DFT results

1. Co3Ni4 (space group I4/mmm): DFT-r2SCAN volume 10.6 Å³/atom
2. Sc5Co (space group Cmcm): DFT-r2SCAN volume 22.2 Å³/atom
3. CaCuSb (space group P63/mmc): DFT-r2SCAN volume 23.4 Å³/atom [lab value: volume = 23.29 Å³/atom (diffraction)]
4. YSb3S6 (space group P2_1/m): r2SCAN+rVV10 volume 23.6 Å³/atom
5. NpRhGa5 (space group P4/mmm): DFT-r2SCAN volume 18.1 Å³/atom
6. Nb4NiSn2 (space group I4/mcm): DFT-r2SCAN volume 19.3 Å³/atom
7. Ba5Co5O14 (space group C2): r2SCAN+U volume 13.8 Å³/atom
8. CuPdTe4 (space group P2/m): r2SCAN+rVV10 volume 24.2 Å³/atom
9. Zr5Si3B (space group P6_3/mcm): DFT-r2SCAN volume 17.5 Å³/atom
10. Ta63VN64 (space group Fm-3m): DFT-PBEsol volume 10.5 Å³/atom
11. spinel ZnAl2S4: r2SCAN+rVV10 volume 17.8 Å³/atom [lab value: volume = 17.88 Å³/atom (diffraction)]
12. K2Ca(SeO3)2 (space group R-3m): r2SCAN+rVV10 volume 16.2 Å³/atom
13. YZrIn6 (space group P4/mmm): DFT-r2SCAN volume 23.4 Å³/atom
14. Cs3Pd2Hg7 (space group I4/mmm): DFT-r2SCAN volume 35.9 Å³/atom
15. Rh2Pd13 (space group P-1): DFT-r2SCAN volume 14.9 Å³/atom
16. TcCo5Al4 (space group P4/mmm): DFT-r2SCAN volume 11.8 Å³/atom
17. Sc11Ga20TcO48 (space group P1): DFT-r2SCAN volume 10.7 Å³/atom
18. sulvanite Cu3VS4 (space group P-43m): DFT-r2SCAN volume 19.4 Å³/atom [lab value: volume = 19.59 Å³/atom (diffraction)]
19. AlGeSb (space group P-3m1): r2SCAN+rVV10 volume 27.5 Å³/atom
20. ZnV3O8 (space group Iba2): r2SCAN+U volume 12.3 Å³/atom [lab value: volume = 12.44 Å³/atom (diffraction)]
21. YNi2Ga5 (space group Immm): DFT-r2SCAN volume 16.0 Å³/atom
22. Ag8Sn3GeTe4S8 (space group Fmm2), no spin: r2SCAN+rVV10 volume 26.2 Å³/atom
23. Li4Sn3Se8 (space group C2/m): DFT-r2SCAN volume 22.4 Å³/atom
24. Zn7Be8NiS16 (space group P1): DFT-r2SCAN volume 16.9 Å³/atom
25. dolomite-type MgSn(BO3)2: r2SCAN+U volume 9.6 Å³/atom [lab value: volume = 9.55 Å³/atom (diffraction)]
26. Fe7Ni5 (space group Cmmm): DFT-r2SCAN volume 11.4 Å³/atom
27. BiSbTe3 (space group R3m): rev-vdW-DF2 volume 34.2 Å³/atom
28. K2C2 (space group I4_1/acd): DFT-r2SCAN volume 26.3 Å³/atom [lab value: volume = 26.00 Å³/atom (diffraction)]
29. Nb10Ge6C (space group P-31m): DFT-r2SCAN volume 15.9 Å³/atom
30. NiGa11Se30 (space group P1): r2SCAN+rVV10 volume 24.9 Å³/atom
31. Cu2CdSiO4 (space group Pc): DFT-r2SCAN volume 11.8 Å³/atom
32. Cs3PbCu4(SO4)8 (space group P1): r2SCAN+U volume 14.6 Å³/atom